Computed values

Q: What does r²SCAN+rVV10 give for SnGeS3 [#14]?
A: The formation energy per atom is -0.45 eV/atom.

Task: estimate the BLYP result for ordered scheelite-type Bi3FeMo2O12 (remark: in its own antiferromagnetic order).
Answer: net magnetic moment μ 0.00 Bohr magnetons per atom

Q: What does an optimally tuned hybrid with spin-orbit coupling give for Ag2MoI4O14 [C2/c] (on the r2SCAN structure)?
A: The theoretical E_g^dir is 4.67 eV.

Q: What does AM05 give for filled skutterudite LaRu4Sb12?
A: The polycrystalline shear modulus G is 53.9 GPa, the aggregate Young's modulus is 138 GPa, the Poisson's ratio of a randomly oriented polycrystal is 0.283, the second-order elastic constant C11 is 210 GPa, the second-order elastic constant C12 is 53.9 GPa and the second-order elastic constant C13 is 53.9 GPa.
Experiment gives it a C11 of 167.6 GPa (single crystal, 77 K, ultrasound).